First-principles data

crystal, symmetry, case, method, remark, result, experiment
GaAlNAs, P3m1, -, PBEsol, -, volume 16 Å³ per atom, -
InGa2SbAs2, P3m1, -, PET-OMat-S (machine-learned potential), -, lowest optical phonon at the zone centre (negative if imaginary) 40.09 cm⁻¹, -
Pt2 Se6 Ti1, "P-3m1, #164", "ε_[1-100] = +1.2%, uniaxial", PBE+D3(BJ), -, "density of states within about 0.2 eV of the Fermi level 0.283 states/eV per atom; energy relative to the unstrained cell 1.069 meV/atom; uniaxial stress, positive in tension 1.387 GPa", -
delta-MoN, P63mc, +6.75% shear strain between [0001] and [1-100], r2SCAN, -, computed band gap 0.0 eV, "unstrained MoN (P63mc): band gap 0 eV (a metal, no gap)"
ZnNiSb2, P-3m1, -, r2SCAN, -, density of states within about 0.2 eV of the Fermi level 0.392 states/eV per atom; mean Fermi velocity 5.914 10⁵ m/s, -
antifluorite Mg2Sn, Fm-3m, -, r2SCAN+D3(BJ), -, computed smallest direct gap 2.056 eV, smallest direct gap 1.2 eV
Al1 Co1 Ni1, "I4mm, #107", "ε_[110] = -1.5%, uniaxial", SevenNet-l3i5 (machine-learned potential), doubtful: it relaxed to a cell whose proportions differ from the given one's by over 8%, volume 12 Å³ per atom, -
CdHgSTe, R3m, at 1.5 GPa, MACE-MPA-0 (machine-learned potential), -, lowest optical phonon at the zone centre (negative if imaginary) 20.54 cm⁻¹, -
Ag2 Sc1, "I4/mmm, #139", -, LDA, -, formation energy -0.4 eV per atom, -
rhombohedral Ba2BiTaO6, -, -, SevenNet-0 (machine-learned potential), -, formation energy -2.6 eV per atom, -
Hg1 Te6 Zn5, "P3m1, #156", -, PET-OMat-S (machine-learned potential), -, bulk modulus 40 GPa, -
Hf1 O6 Pb2 Zr1, "Pmm2, #25", biaxially strained by +1% in the (001) plane, r2SCAN, doubtful, hole mass (harmonic mean over directions) 0.624 m_e, -
vacancy-ordered double perovskite Cs2TeCl6, Fm-3m, -2.4% uniaxial strain along [110], PBE, doubtful, hole mass (harmonic mean over directions) 2.507 m_e, -
Cd1 Hg1 Se1 Te1, "P3m1, #156", -, PBE+D3(BJ), doubtful, shear modulus (Hill average) 8.19 GPa; Young's modulus (Hill average) 23.21 GPa; elastic constant C11 57.52 GPa; elastic constant C12 44.71 GPa; elastic constant C13 34.53 GPa; elastic constant C33 73.09 GPa, -
Sn1 Ti1, "P-6m2, #187", -, PBE, -, density 4.726 g/cm³; mean distance to the nearest neighbour 2.777 Å; lattice constant a 4.810 Å; lattice constant c 2.921 Å; mean distance from the Ti site to its 4 nearest neighbours 2.813 Å, -
In2 N5 Sc2 Y1, "I4/mmm, #139", -, r2SCAN, -, density 6.277 g/cm³; mean distance to the nearest neighbour 2.275 Å, -